monoclinic Ba2MgSi2O7: theory against experiment

Bulk modulus: calculated: r2SCAN 81.9 GPa; r2SCAN+rVV10 85 GPa | experiment: 85 GPa (high-pressure synchrotron X-ray diffraction)
Static dielectric constant: calculated: r2SCAN 8.84 | experiment: 8 (polycrystal, microwave dielectric measurement)
Thermal expansion at 300 K: calculated: r2SCAN 9.9 10⁻⁶/K; r2SCAN, quasi-harmonic to first order 9.5 10⁻⁶/K | experiment: 10.3 10⁻⁶/K (303 to 1273 K, high-temperature X-ray powder diffraction)